NbSn2 in Fddd (+2.4% uniaxial strain along [001]) was studied in GGA-PBEsol, where its electronic density of states near the Fermi level (within about 0.4 eV) equals 0.538 states/eV per atom, its strain energy per atom equals 6.254 meV per atom and its longitudinal stress in uniaxial tension (+) or compression (−) equals 3.694 GPa.
Within r²SCAN, CuAlMo2S8 in P2 is found to have an electronic density of states near the Fermi level (within about 0.4 eV) of 0.501 states/eV per atom.
hexagonal CuSe (-0.8% biaxial strain in the (0001) plane) was studied in GGA-PBEsol, where its electronic density of states near the Fermi level (within about 0.4 eV) equals 0.312 states/eV per atom, its strain energy per atom equals 1.809 meV per atom and its average in-plane stress (σxx + σyy)/2 (tensile > 0) equals -1.751 GPa.
CNZr2 in C2/m was studied in LDA, where its electronic density of states near the Fermi level (within about 0.4 eV) equals 0.288 states/eV per atom.
Mo2WS9 (molybdenum tungsten sulfide) in P-3m1 was studied in PBE+U, where its electronic density of states near the Fermi level (within about 0.4 eV) equals 0.711 states/eV per atom.
HfZrN2 (hafnium zirconium nitride) in P4/mmm was studied in GGA-PBE, where its electronic density of states near the Fermi level (within about 0.4 eV) equals 0.311 states/eV per atom.
Pb7Ge3Sn4 in R3m (at 1.5 GPa) was studied in r²SCAN, where its electronic density of states near the Fermi level (within about 0.4 eV) equals 0.187 states/eV per atom.
Hf2TiNb3N6 (hafnium titanium niobium nitride) in P3m1 (-1.5% uniaxial strain along [11-20]) was studied in GGA-PBEsol, where its electronic density of states near the Fermi level (within about 0.4 eV) equals 0.389 states/eV per atom.
Within rev-vdW-DF2, intermetallic MnCoNi2 in Pmmm is found to have an electronic density of states near the Fermi level (within about 0.4 eV) of 1.315 states/eV per atom and a maximum spin magnetic moment on a single atom of 2.792 μB.
Within MS2, Pb3CdSn2S6 in Cmmm is found to have an electronic density of states near the Fermi level (within about 0.4 eV) of 0.033 states/eV per atom.
Measurements on unstrained MnB2 (P6/mmm) find an ordered moment of 2.6 μB (powder, for Mn, neutron diffraction). Within r²SCAN, MnB2 (manganese boride) in P6/mmm (-1.6% biaxial strain in the (0001) plane) is found to have an electronic density of states near the Fermi level (within about 0.4 eV) of 0.149 states/eV per atom and a maximum spin magnetic moment on a single atom of 2.776 μB.
WRu in P4/mmm was studied in GGA-PBEsol, where its electronic density of states near the Fermi level (within about 0.4 eV) equals 0.907 states/eV per atom and its total energy with respect to the R-3m-ordered phase equals -90.70 meV per atom.